Simulation summary

[DFT (r2SCAN)] Mg3SeTe2 (Imm2): volume = 31 Å³/atom
[DFT-PBEsol] NbLuS4 (I-4m2): volume = 23 Å³/atom
[SevenNet-0 (machine-learned potential)] PtCoGeSi (Pmn21): volume = 14 Å³/atom
[PET-OMAD-S (machine-learned potential)] RuGe (Pm-3m): volume = 13 Å³/atom
[PET-OMat-S (machine-learned potential)] alpha-VSr2O4 (I4/mmm), -0.75% equibiaxial strain in (110): volume = 14 Å³/atom; vs experiment: unstrained VSr2O4 (I4/mmm): volume = 13.22 Å³/atom (diffraction)
[MACE-MPA-0+D3(BJ) (machine-learned potential)] wurtzite BeTe: volume = 22 Å³/atom
[DFT-PBEsol] AlSc2Y3N6 (Cm), +1.6% equibiaxial strain in (100): volume = 13 Å³/atom
[PBE+U] LiNi5F12 (Cmmm): volume = 11 Å³/atom
[DFT-PBE] Ba2ZrTiO6 (P4/mmm), -4.5% biaxial strain in the (001) plane: volume = 13 Å³/atom
[rev-vdW-DF2] cubic VC, +2% equibiaxial strain in (001): volume = 9 Å³/atom; vs experiment: unstrained VC (Fm-3m): volume = 9.14 Å³/atom (diffraction)
[PET-MAD-S 1.6 (machine-learned potential)] Ge7Si (P3m1): volume = 23 Å³/atom
[PBE+D3(BJ)] Ga2SeS (R3m): volume = 23 Å³/atom
[DFT (r2SCAN)] Zr2HfN3 (P21/m): volume = 12 Å³/atom
[DFT-PBEsol] Al2Ga2La3Cl (Cm), +0.8% [010] uniaxial strain: volume = 24 Å³/atom
[PET-OMAD-S (machine-learned potential)] Li2TaNbO6 (R3), +1.5% biaxial strain in the (11-20) plane: volume = 11 Å³/atom
[GFN1-xTB (tight binding)] Ge2SiC (P-4m2), -1% equibiaxial strain in (001): volume = 18 Å³/atom